DFT results

Crystal  Space group  lab value  Method  V/N [Å3/atom]
ordered ScSbSe1.5S1.5  Pm  -  BEEF-vdW  27
Au8Sn  I4/mmm  -  DFT-r2SCAN  18
Sr2Ir2Si  C2/c  -  PET-OMat-S (machine-learned potential)  23
Cu2TlAlS4  I-4  -  OFR2  20
RhCo2Ni  I4/mmm  -  DFT-r2SCAN  12
PtSe  P6_3/mmc  -  DFT-r2SCAN  19
UOS  P4/nmm  volume 16.48 Å³/atom (diffraction)  DFT-r2SCAN  17
η-AuSn4  Ccce  AuSn4 (Aea2): volume 24.84 Å³/atom (diffraction)  DFT-r2SCAN  26